First-principles data

With DFT (PBEsol), we obtain for K1 Np2 Se6 (No. 71) a volume of 25.7 Å³ per atom. In experiments on it, the volume is 26.72 Å³/atom (296 K, diffraction).